Computed values

When thallium-doped Ge–25% Si alloy grown at 900 °C with a dopant concentration of 10^19.45 cm⁻³ is calculated with VASP (PBEsol with hybrid band edges), the log₁₀ of the solubility C_sol in cm⁻³ is 16.38. We ran RPBE on Pt3In on Re/Os(0001) at 250 °C and +1.3% strain and found that its lowest energy of exchange with the subsurface layer is 1.34 eV and its adsorption energy (ΔE_ads) for CO is -0.745 eV. When CsRhPb4 (space group I4/mcm) is calculated with PBE, the ΔHf is -0.15 eV per atom. When FeB-type YbCu is calculated with r²SCAN, the ΔHf is -0.23 eV per atom. When CrUO5(SeO4) (space group P-1) is calculated with r2SCAN+rVV10, the computed band gap is 2.21 eV. When NaScO2 (R-3m) is measured, the volume is 11.77 Å³/atom (diffraction). When O3-NaScO2 is calculated with r²SCAN, the volume is 11.6 A^3/atom. We ran RPBE on the monoclinic Pt3Si (110) surface and found that its hydrogen adsorption energy calculated with the RPBE functional is -0.41 eV, its sulfur adsorption energy calculated with the RPBE functional is -0.97 eV and its RPBE adsorption energy difference E_ads(H) − E_ads(S) is 0.55 eV. When SnO doped to 10^15.4 cm⁻³ with sodium and grown at 450 °C with the anion chemical potential a fraction 0.2 of the way from the anion-poor to the anion-rich limit is calculated with VASP (PBEsol with hybrid band edges) (remark: in holes, at the solubility limit), the log10 of the doping limit in cm⁻³ is 18.39. We ran RPBE on the Ni7B3 (10-10) surface (space group P6_3mc) and found that its carbon adsorption energy calculated with the RPBE functional is 1.96 eV, its oxygen adsorption energy calculated with the RPBE functional is -0.53 eV and its RPBE adsorption energy difference E_ads(C) − E_ads(O) is 2.49 eV. When Ru: the Ru(0001) surface with 1 C, 1 Ru and 3 H added, structure 10b3a3 is calculated with our DFT code (PBEsol), the total energy change from the initial state is -0.68 eV. When Au3PO4 (space group C2/c) is calculated with r²SCAN, the calculated density is 8.93 g/cm3, the ΔE vs. competing phases is 187 meV/atom and the cohesive energy Ec is 4.02 eV per atom. When Al2O3: α-Al2O3 with 1 Hf added, and 1 Al and 2 O removed, in charge state +1, structure d2d505 is calculated with our DFT code (PBEsol), the total energy change from the initial state is 0.04 eV. We ran r²SCAN on the Li2Mo5Ni12 (010) surface (space group Immm) (NM calculation) and found that its surface formation energy is 0.65 J m-2. When BaPtGe3 (I4mm) is measured, the volume is 21.31 Å³/atom (293 K, diffraction). We ran r2SCAN+rVV10 on BaPtGe3 (space group I4mm) and found that its volume is 21.4 A^3/atom. When H2N–Si–Si–F dimers at +1.5% strain is calculated with PBE, the E_strain + E_steric is 0.14 eV per dimer. We ran r2SCAN+rVV10 on YCu2 (space group Imma) and found that its ΔHf is -0.24 eV per atom. When the tetragonal germanium monoarsenide (100) surface is calculated with r²SCAN, the workfunction is 4.79 eV. We ran our DFT code (PBEsol) on SiO2: α-quartz with 1 C and 2 H added, in charge state +2, structure 6ff23d and found that its total energy change from the initial state is -0.06 eV. We ran r²SCAN on GdRuSi (space group P4/nmm) and found that its ΔHf is -0.85 eV per atom. We ran r²SCAN on KCu4S3 (space group P4/mmm) and found that its ΔHf is -0.52 eV per atom. When the (001) surface of Hf2Bi (space group C2/m) is calculated with r2SCAN+rVV10, the surface formation energy is 0.76 J m-2. We ran r²SCAN on Si: the Si(001) surface with 1 N and 1 H added, and 3 Si removed, structure a7bda8 and found that its total energy change from the initial state is -1.96 eV. We ran r²SCAN on K2Cu9S6 (space group P1) and found that its magnetic moment is 0.00 μ_B/atom. We ran r2SCAN+rVV10 on the Y2ZrSb2 (001) surface (space group I4/mmm) and found that its workfunction is 4.03 eV. We ran PET-MAD, on structures that it relaxed and DFT didn't on the TiAuAl (0001) surface (space group P6_3/mmc) (remark: on (0001), nearest to Al and Ti) and found that its dissociative adsorption energy of H2 with fragments on neighboring sites, relaxed and evaluated with a machine-learned potential is 0.09 eV. When the LaThAu2 (111) surface (space group Amm2) is calculated with r²SCAN, the surface formation energy is 0.91 J m-2. Measurements on GeF2 (P212121) find a density of 3.64 g/cm³ (orthorhombic, 298 K) and a cohesive energy of 4.19 eV per atom (heats of formation). When germanium(II) fluoride (space group P2_12_12_1) is calculated with r2SCAN+rVV10, the calculated density is 4.02 g/cm3, the ΔE vs. competing phases is 21 meV/atom and the cohesive energy Ec is 4.15 eV per atom. When K2WO4 (C2/m) is measured, the density is 4.208 g/cm³ (monoclinic). We ran r²SCAN on potassium orthotungstate (space group C2/m) and found that its calculated density is 4.24 g/cm3, its ΔE vs. competing phases is -105 meV/atom and its cohesive energy Ec is 5.38 eV per atom. We ran our DFT code (r2SCAN) on the Ca contact on GaAs(110) with 3 monolayers of Si in between and found that its Schottky barrier height for electrons is 0.730 eV. We ran our DFT code (r2SCAN) on ZnTe doped to 10^20.7 cm⁻³ with lithium and grown at 1000 °C with the anion chemical potential a fraction 1 of the way from the anion-poor to the anion-rich limit and found that its log10 hole carrier concentration (cm-3) is 20.49, its log10 of the number of compensating elementary charges per cm³ is 19.19, its log₁₀ of the solubility C_sol in cm⁻³ is 20.75 and its dopant supersaturation is -0.0135 eV. When MgZrIr2Sb2 (space group P-4m2) is calculated with r²SCAN, the magnetic moment is 0.00 μ_B/atom. We ran VASP (PBEsol with hybrid band edges) on SnSe doped to 10^19.68 cm⁻³ with thallium and grown at 400 °C with the anion chemical potential a fraction 1 of the way from the anion-poor to the anion-rich limit and found that its log10 hole carrier concentration (cm-3) is 19.68, its acceptor level above the valence band maximum is 0.00128 eV, its log10 of the number of compensating elementary charges per cm³ is 14.74 and its dopant supersaturation is -0.197 eV.